Calculated properties

GaAlPN (Pmm2); PBEsol; calculated band gap: 0.00 eV
BaFe2C2 (I4/mmm), +3% biaxial strain in the (001) plane; r2SCAN; calculated band gap: 0.00 eV
BaTiMnP2O (Pmmm), on the lattice of BaTiMnAs2O; HSE06; calculated band gap: 0.00 eV
Ti₂NbGe₂Si₄ (C222, No. 21); rVV10; calculated band gap: 0.00 eV
BaTe (P6₃/mmc, No. 194); HSE06; calculated band gap: 2.05 eV
Tl₂SnPbSe₃ (Cm, No. 8), with the lattice vectors of Tl₂SnPbS₃; optB88-vdW; calculated band gap: 0.00 eV
Cs₂RbAsF₆ (Fm3̄m, No. 225), under uniaxial strain of +0.8% in the [110] direction; HSE06; calculated band gap: 5.74 eV
HfVPt2 (Imma); WC; calculated band gap: 0.00 eV
YFeO₃ (R3̄c, No. 167); vdW-DF-C09; calculated band gap: 0.00 eV [expt.: YFeO3 (Pnma): band gap 2.6 eV (n-type)]
TiWPtAl₃ (Amm2, No. 38); r2SCAN+SOC; calculated band gap: 0.00 eV
SnHg₃S₄ (P4̄3m, No. 215); TM; calculated band gap: 0.39 eV
Ba₃Sr₄O₇ (Immm, No. 71); SCAN0; calculated band gap: 4.84 eV
K₂AgNbO₄ (I4̄, No. 82); PBEsol; calculated band gap: 2.26 eV
PtCu₂In (P4/mmm, No. 123); HSE06; calculated band gap: 0.00 eV
Sr₂SnO₄ (Cmce, No. 64), (100)-plane biaxial strain: -3%; HSE06; calculated band gap: 4.99 eV [expt.: unstrained Sr2SnO4 (Cmce): optical gap 4.6 eV (roughly, at an unstated temperature, by optical absorption)]
inverse spinel Cd₂SnO₄ (Imma, No. 74); HSE06; calculated band gap: 1.87 eV
AgAl₄ (R3̄m, No. 166), under uniaxial strain of -1% in the [112̄0] direction; HSE06; calculated band gap: 0.00 eV
Cu₂IrMg (P4/mmm, No. 123); HSE03; calculated band gap: 0.00 eV
ordered Cd₂PtIn₀.₅Al₀.₅ (P6̄m2, No. 187), with the lattice vectors of Mg₄Pt₂InAl; r2SCAN; calculated band gap: 0.00 eV
B₂Al₂N₃As (Pmm2, No. 25); mTASK; calculated band gap: 0.00 eV
ordered In₀.₅Sc₀.₅BN₂ (I4̄2m, No. 121); BEEF-vdW; calculated band gap: 2.19 eV
Fr₂Li₃I₅ (C2/m, No. 12); DD-RSH-CAM; calculated band gap: 6.16 eV
Cu₂CaGeTe₄ (I4̄2m, No. 121); r2SCAN; calculated band gap: 0.80 eV
Cd₂Zn₄S₂TeSe₃ (C2, No. 5); r2SCAN+D3(BJ); calculated band gap: 1.41 eV
ordered Cd₀.₄Zn₀.₆S₀.₄Se₀.₆ (R3m, No. 160); HSE06; calculated band gap: 1.77 eV
Cd₂Si₂AsN₃ (C2, No. 5); HSE06; calculated band gap: 1.05 eV
AsNO (P3₂, No. 145); DD-RSH-CAM; calculated band gap: 4.84 eV
MgGeAs₂ (I4̄2d, No. 122), at 2 gigapascals; HISS+SOC; calculated band gap: 1.98 eV
GeTe2 (P21/c), at 3 GPa; HSE12; calculated band gap: 0.00 eV [expt.: GeTe2 (phase not stated): optical gap 0.84 eV (film, annealed at 80 °C, partly crystallised, Tauc plot)]
Zr₂TiCu (P4/mmm, No. 123); r2SCAN; calculated band gap: 0.00 eV
ordered Sn₀.₅Ge₁.₅C (P3m1, No. 156), at 5 gigapascals; M06-SX; calculated band gap: 0.00 eV
Ca2LaNbO6 (R-3); r2SCAN; calculated band gap: 3.88 eV